Simulation summary

## Ba₂YRu₀.₇₅Ir₀.₂₅O₆ (space group Fm-3m), random mixed crystal
DFT-HSE06 results
computed energy gap: 1.33 eV

## Bi1.917V0.083Te3 (space group R-3m), random alloy
DFT-HSE06 results
computed energy gap: 0.91 eV

## LiTa₀.₈₇₅Nb₀.₁₂₅O₃ (space group R3c), random mixed crystal
DFT-HSE06 results
computed energy gap: 5.25 eV

## MoO₀.₁₄₃Se₁.₈₅₇ (space group R3m), random mixed crystal
DFT-HSE06 results
computed energy gap: 1.47 eV

## Zn₀.₁Mg₀.₉WO₄ (space group P2/c), random mixed crystal
DFT-HSE06 results
computed energy gap: 4.81 eV

## Ru₀.₁₂₅Ta₁.₈₇₅O₅ (space group C2/c), random mixed crystal
DFT-HSE06 results
computed energy gap: 2.65 eV

## ordered W₀.₇₅Mo₀.₂₅Se₂ (space group P-6m2)
r2SCAN+rVV10 results
computed energy gap: 1.04 eV

## Lu₁.₇₉₂Y₀.₂₀₈O₃ (space group Ia-3), random mixed crystal
DFT-HSE06 results
computed energy gap: 5.38 eV

## Bi₁.₅Lu₀.₅Ru₂O₇ (space group Fd-3m), random mixed crystal
DFT-HSE06 results
computed energy gap: 1.14 eV

## BaSrPd (space group P3m1)
r2SCAN+rVV10 results
computed energy gap: 0.00 eV

## In0.622Al0.378Sb (space group F-43m), random alloy
DFT-HSE06 results
computed energy gap: 1.05 eV

## InCrSe₃ (space group Cmc2₁)
r2SCAN+rVV10 results
computed energy gap: 0.82 eV

## ordered Mg₀.₅Cd₀.₅Te (space group R3m)
r2SCAN+rVV10 results
computed energy gap: 1.85 eV

## ZnSi₀.₅Ge₀.₅P₂ (space group I-42d), random mixed crystal
DFT-HSE06 results
computed energy gap: 1.96 eV

## CuMg₂V₂O₈ (space group P2₁/c)
DFT-r2SCAN results
computed energy gap: 1.38 eV

## Al₁.₅Ga₀.₅O₃ (space group C2/m), random mixed crystal
DFT-HSE06 results
computed energy gap: 5.74 eV
experiment: Ga0.5Al1.5O3 (alloy, R-3c): band gap 7.88 eV (film, XPS energy-loss onset)

## Si₀.₀₇₅Hf₀.₉₂₅O₂ (space group P2₁/c), random mixed crystal
DFT-HSE06 results
computed energy gap: 5.68 eV

## PtS₀.₇₄₃Se₁.₂₅₇ (space group P-3m1), random mixed crystal
DFT-HSE06 results
computed energy gap: 0.52 eV

## La₀.₂₆₂Y₀.₇₃₈OF (space group P4/nmm), random mixed crystal
DFT-HSE06 results
computed energy gap: 6.28 eV

## Al1.25Co0.75O3 (space group R-3c), random alloy
DFT-HSE06 results
computed energy gap: 4.11 eV

## Ti2In2N (space group R-3m)
DFT-r2SCAN results
computed energy gap: 0.00 eV

## GaS₀.₂₅Te₀.₇₅ (space group P6₃/mmc), random mixed crystal
DFT-HSE06 results
computed energy gap: 1.33 eV

## Zr₀.₂₅₉Hf₀.₇₄₁Se₂ (space group P-3m1), random mixed crystal
DFT-HSE06 results
computed energy gap: 1.09 eV

## Ge₀.₅Mo₀.₅O₂ (space group P4₂/mnm), random mixed crystal
DFT-HSE06 results
computed energy gap: 0.88 eV